{"formula": "ZrTi2", "sg": "P-6m2", "xc": "r2SCAN meta-GGA", "DOS within ~0.4 eV of EF [states/eV per atom]": 1.066}
{"formula": "Si4GeSn3", "sg": "P2", "case": "Bi substitutional on Si (site 1 of 3), 12.5% Bi-doped", "xc": "DFT (PBE)", "DOS within ~0.4 eV of EF [states/eV per atom]": 0.190}
{"formula": "MoAs2", "sg": "C2/m", "xc": "rSCAN", "DOS within ~0.4 eV of EF [states/eV per atom]": 0.363}
{"formula": "NbW2MoSe8", "sg": "P-6m2", "case": "P substitutional on Se (site 3 of 4), 1 out of 24", "xc": "GFN1-xTB (tight binding)", "DOS within ~0.4 eV of EF [states/eV per atom]": 0.393}
{"formula": "Ti2CGa MAX phase", "sg": "P63/mmc", "case": "Pb substituting for Ga, 25% Pb", "xc": "DFT-LDA", "DOS within ~0.4 eV of EF [states/eV per atom]": 0.401}
{"formula": "TaWS4", "sg": "P-6m2", "case": "neutral vacancy on the W sublattice, 24 atoms per supercell", "xc": "r2SCAN meta-GGA", "DOS within ~0.4 eV of EF [states/eV per atom]": 0.615}
{"formula": "Ge3C", "sg": "R3m", "case": "P substituting for Ge (site 9 of 12), 2.78% P", "xc": "r2SCAN meta-GGA", "DOS within ~0.4 eV of EF [states/eV per atom]": 0.137}
{"formula": "NbWS3Se", "sg": "P3m1", "case": "As substitutional on S (site 3 of 3), 16.7% As-doped", "xc": "optB86b-vdW", "remark": "doubtful", "DOS within ~0.4 eV of EF [states/eV per atom]": 0.578}
{"formula": "CuO", "case": "Bi substitutional on Cu in a sheet, 12.5% Bi-doped", "xc": "PBEsol+D3", "remark": "doubtful", "DOS within ~0.4 eV of EF [states/eV per atom]": 0.344}
{"formula": "Ga4P3N", "sg": "P-43m", "xc": "optB88-vdW", "DOS within ~0.4 eV of EF [states/eV per atom]": 0.042, "excess enthalpy over a mechanical mixture of F-43m GaN and F-43m GaP [meV/atom]": 147.3}
{"formula": "YScB4", "sg": "Pmmm", "xc": "r2SCAN meta-GGA", "DOS within ~0.4 eV of EF [states/eV per atom]": 0.284, "excess enthalpy over a mechanical mixture of P6/mmm YB2 and P6/mmm ScB2 [meV/atom]": 28.62}
{"formula": "Re2C", "sg": "P63/mmc", "case": "neutral vacancy on the C sublattice, 24 atoms per supercell", "xc": "r2SCAN meta-GGA", "DOS within ~0.4 eV of EF [states/eV per atom]": 0.353}
{"formula": "Fe3C", "sg": "R-3c", "xc": "DFT (PBEsol)", "DOS within ~0.4 eV of EF [states/eV per atom]": 0.894, "spin polarization around the Fermi energy [%]": -32.58, "highest spin moment of any atom [μ_B]": 1.653}
{"formula": "Si7C2Ge5", "sg": "R3m", "xc": "DFT-LDA", "remark": "doubtful", "DOS within ~0.4 eV of EF [states/eV per atom]": 0.105}
{"formula": "zinc blende GaBi", "xc": "DFT (PBE)", "DOS within ~0.4 eV of EF [states/eV per atom]": 0.132}
{"formula": "NbW2Mo", "sg": "Pmmm", "xc": "r2SCAN meta-GGA", "DOS within ~0.4 eV of EF [states/eV per atom]": 0.430}
{"formula": "Heusler Ru2FeSn", "xc": "r2SCAN+rVV10", "DOS within ~0.4 eV of EF [states/eV per atom]": 0.437, "spin polarization around the Fermi energy [%]": 26.18, "highest spin moment of any atom [μ_B]": 3.301, "lab value": "ordered moment = 3.16 μB (for Fe, at 15 K, by neutron diffraction, on a powder)"}
{"formula": "TiNbSi4", "sg": "Amm2", "case": "Ge substituting for Si (site 4 of 4), 5% Ge", "xc": "DFT (PBEsol)", "DOS within ~0.4 eV of EF [states/eV per atom]": 0.404}
{"formula": "TaSe2", "case": "Y substitutional on Ta in a sheet, 25% Y-doped", "xc": "DFT (PBE)", "remark": "doubtful: the average over energy may be far from the value at the Fermi level itself, and can even change the other way", "DOS within ~0.4 eV of EF [states/eV per atom]": 0.455}
{"formula": "ThCoSn", "sg": "P-62m", "case": "In substituting for Sn, 1 in 9", "xc": "DFT (PBEsol)", "DOS within ~0.4 eV of EF [states/eV per atom]": 0.524}
{"formula": "C54 TiGe2", "xc": "r2SCAN meta-GGA", "DOS within ~0.4 eV of EF [states/eV per atom]": 0.365}
{"formula": "TaNb3Se8", "sg": "P2/m", "xc": "WC", "DOS within ~0.4 eV of EF [states/eV per atom]": 0.639}
{"formula": "bct In", "xc": "DFT (PBE)", "DOS within ~0.4 eV of EF [states/eV per atom]": 0.452, "polarization-averaged intraband plasma energy [eV]": 10.04, "in-plane Drude plasma frequency [eV]": 10.13, "bare c-axis plasma frequency ωp,c [eV]": 9.857, "product of resistivity and electron mean free path, averaged over directions [10⁻¹⁶ Ω m²]": 7.515, "basal-plane ρλ [10⁻¹⁶ Ω m²]": 7.345, "lab value": "plasma energy = 10.9 eV (unrestricted Drude plus two-Lorentz fit)"}
{"formula": "RuRh3Al4", "sg": "Im-3m", "xc": "r2SCAN meta-GGA", "DOS within ~0.4 eV of EF [states/eV per atom]": 0.178, "Voigt–Reuss–Hill shear modulus [GPa]": 127.4, "isotropic Young's modulus in the Voigt–Reuss–Hill (VRH) scheme [GPa]": 320.0, "excess enthalpy over a mechanical mixture of Pm-3m RhAl and Pm-3m RuAl [meV/atom]": -56.32, "Poisson's ratio from the Hill-averaged bulk and shear moduli": 0.256, "longitudinal wave speed cL in a polycrystal [km s⁻¹]": 6.896}
{"formula": "HfNbCN", "sg": "R3m", "case": "B substitutional on N, 1 out of 7", "xc": "r2SCAN meta-GGA", "DOS within ~0.4 eV of EF [states/eV per atom]": 0.294}
{"formula": "MgAg", "sg": "R-3m", "case": "Zn substitutional on Mg, 25% Zn-doped", "xc": "revPBE+D3(BJ)", "DOS within ~0.4 eV of EF [states/eV per atom]": 0.315}
{"formula": "CoCu", "sg": "P-3m1", "xc": "PBE+rVV10L", "DOS within ~0.4 eV of EF [states/eV per atom]": 0.778, "spin polarization around the Fermi energy [%]": -57.21, "highest spin moment of any atom [μ_B]": 1.688}
{"formula": "BaIr2P2", "sg": "I4/mmm", "case": "neutral vacancy on the P sublattice, 25 atoms per supercell", "xc": "DFT (PBEsol)", "DOS within ~0.4 eV of EF [states/eV per atom]": 0.443}
{"formula": "WVS2Se2", "sg": "P3m1", "xc": "PBE+D3(BJ)", "DOS within ~0.4 eV of EF [states/eV per atom]": 0.300, "spin polarization around the Fermi energy [%]": -19.82, "highest spin moment of any atom [μ_B]": 0.653}
{"formula": "Ni6In2BiSb", "sg": "P2", "case": "neutral vacancy on the Ni sublattice (next to 2 Bi, 3 In, 5 Ni and 1 Sb), 30 atoms per supercell", "xc": "DFT (PBEsol)", "DOS within ~0.4 eV of EF [states/eV per atom]": 0.613}
{"formula": "MoSi4C5", "sg": "P3m1", "case": "neutral vacancy on the C sublattice (site 4 of 5), 40 atoms per supercell", "xc": "DFT-LDA", "remark": "doubtful: the average over energy may be far from the value at the Fermi level itself, and can even change the other way", "DOS within ~0.4 eV of EF [states/eV per atom]": 0.252}
{"formula": "ZrTiInN", "sg": "P-6m2", "xc": "r2SCAN+D3(BJ)", "DOS within ~0.4 eV of EF [states/eV per atom]": 0.461}